Computed values

HfPtS4 (P2/m) was studied in HSE06, where its calculated smallest valence-to-conduction band gap at the same k-point equals 1.841 eV.

the (112̄0) Mg₂PCl surface (P6̄m2, #187) (6.7 Å film) was studied in r2SCAN, where its calculated smallest valence-to-conduction band gap at the same k-point equals 2.229 eV.

When GaTe0.5Se0.5 (alloy, monoclinic, C2/m) is measured, the band gap is 1.8 eV (nanostructure, photoluminescence). Within HSE06@PBE, a 2D sheet of ordered GaTe₀.₅Se₀.₅ (Cm, #8) (1 layer) is found to have a calculated smallest valence-to-conduction band gap at the same k-point of 2.243 eV.

the (100) Si₅CGe₄ surface (Imm2, #44) (7.5 Å film) was studied in PBEsol0, where its calculated smallest valence-to-conduction band gap at the same k-point equals 1.083 eV.

Experimentally, bulk SiO2 (P42/mnm) has an optical gap of 8.75 eV (single crystal, 290 K, optical absorption threshold). Within HSE06@PBE, a (110) slab of orthorhombic tridymite (silica) (C222₁, #20) (13.1 Å film) is found to have a calculated smallest valence-to-conduction band gap at the same k-point of 3.594 eV.

Al₂Si₂O₇ (C2/c, #15) was studied in PBE, where its calculated smallest valence-to-conduction band gap at the same k-point equals 5.215 eV.

When Cu2O (Pn-3m) is measured, the band gap is 2.17 eV (cuprite). cuprous oxide (Pn3̄m, #224) was studied in HSE06, where its calculated smallest valence-to-conduction band gap at the same k-point equals 1.983 eV.

Within PBEsol, the (112̄0) Mg₂CdZnO₄ surface (R3̄m, #166) (7.7 Å film) is found to have a calculated smallest valence-to-conduction band gap at the same k-point of 0.514 eV.

Measurements on CdTiO3 (R-3) find a band gap of 4.0 eV (film, 151.04 nm, UV-Vis transmission). the (101̄1) ilmenite cadmium titanate surface (13.0 Å film) was studied in PBEsol, where its calculated smallest valence-to-conduction band gap at the same k-point equals 2.847 eV.

HfSiC₂ (R3m, #160) was studied in GLLB-SC, where its calculated smallest valence-to-conduction band gap at the same k-point equals 2.458 eV.

Within HSE06@PBE, the (010) BaSeS surface (Cc, #9) (7.4 Å film) is found to have a calculated smallest valence-to-conduction band gap at the same k-point of 2.051 eV.

As measured, TaNO (P21/c) has a smallest direct gap of 2.67 eV (powder, optical). Within HSE06@PBE, β-TaNO (P2₁/c, #14) is found to have a calculated smallest valence-to-conduction band gap at the same k-point of 3.532 eV.

Within PBEsol, the (010) surface of Ga3As2Sb (Imm2) (18.5 Å film) is found to have a calculated smallest valence-to-conduction band gap at the same k-point of 0.509 eV.

A 2D sheet of SnBiSbSe₄ (R3m, #160) (1 layer) was studied in vdW-DF-cx, where its calculated smallest valence-to-conduction band gap at the same k-point equals 0.943 eV.

As measured, bulk Mo0.5W0.5S2 (alloy, P63/mmc) has a smallest direct gap of 1.86 eV (300 K, A exciton transition energy, exciton binding not added). Within HSE06@PBE, a sheet of WMoS4 (Pmma) (1 layer) is found to have a calculated smallest valence-to-conduction band gap at the same k-point of 2.372 eV.

Experimentally, bulk GeO2 (rutile, P42/mnm) has a band gap of 4.6 eV. the (100) rutile germanium dioxide surface (P4₂/mnm, #136) (6.7 Å film) was studied in RPBE, where its calculated smallest valence-to-conduction band gap at the same k-point equals 2.125 eV.